r²SCAN+rVV10 predicts that a random substitutional alloy of La0.767Sn0.233Te (Fm-3m) (remark: The cell didn't keep the structure that is given, since its atoms moved up to 1.5 Å from their sites, so its values are those of a distorted form) has a volume of 34.2 Å³ per atom.
r²SCAN+rVV10 gives Sn2Te3 (R-3m) a volume of 31.7 Å³ per atom.
DFT-r2SCAN gives Cu2In2SeS3 (C2) a volume of 22.0 Å³ per atom.
r²SCAN+U predicts that Ba2MnO3 (C2/c) has a volume of 17.8 Å³ per atom. In the lab, Ba2MnO3 (Cc) shows a volume of 17.88 Å³/atom (diffraction).
DFT-r2SCAN gives ThPd2Ge2 (I4/mmm) a volume of 18.9 Å³ per atom.
DFT-r2SCAN predicts that Sr2P2S6 (P2_1/c) has a volume of 24.2 Å³ per atom.
DFT-r2SCAN gives Cu3Ta7O19 (P6_3/m) a volume of 11.7 Å³ per atom.
DFT-r2SCAN gives a random substitutional alloy of B0.25Ga0.75N (P6_3mc) a volume of 9.9 Å³ per atom.
r²SCAN+rVV10 predicts that a random substitutional alloy of Ti0.5Hf0.5S3 (P2_1/m) has a volume of 19.6 Å³ per atom.
r²SCAN+rVV10 gives BiScSe3 (P2_1/m) a volume of 27.4 Å³ per atom.
DFT-r2SCAN gives a random alloy of Hf0.375Zr0.625SiO4 (I41/amd) a volume of 10.9 Å³ per atom.
r²SCAN+rVV10 gives BaPtAl (P4/nmm) a volume of 26.2 Å³ per atom.
r²SCAN+rVV10 predicts that ZnTe (F-43m) has a volume of 28.1 Å³ per atom. In the lab, ZnTe (F-43m) shows a volume of 28.08 Å³/atom (diffraction).
r²SCAN+rVV10 gives PuOI (P4/nmm) a volume of 24.8 Å³ per atom. When it is measured, the volume is 24.97 Å³/atom (diffraction).
DFT-r2SCAN gives a random substitutional alloy of Mn2.5Sc2.5Ge3 (P6_3/mcm) a volume of 17.9 Å³ per atom.
DFT-r2SCAN gives a random substitutional alloy of Mo0.25W0.75B (I4_1/amd) a volume of 10.3 Å³ per atom.
DFT-r2SCAN gives a random substitutional alloy of Y1.5Gd0.5WO6 (P2_12_12_1) a volume of 13.1 Å³ per atom.
r²SCAN+rVV10 predicts that orthorhombic SiSe2 (Ibam) has a volume of 28.0 Å³ per atom. Experiment gives it a volume of 28.25 Å³/atom (diffraction).
r²SCAN+rVV10 predicts that ZrSe3 (P2_1/m) has a volume of 24.1 Å³ per atom. As measured, it has a volume of 23.89 Å³/atom (diffraction).
DFT-r2SCAN gives a random alloy of Nb1.75Bi0.25O5 (C2/c) a volume of 12.2 Å³ per atom.
DFT-r2SCAN predicts that a random substitutional alloy of Ba2Sn0.889Zr0.111O4 (I4/mmm) has a volume of 16.5 Å³ per atom.
r²SCAN+U+rVV10 predicts that MnSn2Br6 (C2/m) has a volume of 29.5 Å³ per atom.
r²SCAN+U+rVV10 gives W2O3I4 (P2/m) a volume of 26.4 Å³ per atom.
r²SCAN+rVV10 predicts that a random substitutional alloy of Cd0.371Pb0.629Te (Fm-3m) (remark: The semilocal gap was 0.11 eV narrower at other k-points than at the end members' valleys, so the gap is too wide by about that) has a volume of 31.6 Å³ per atom.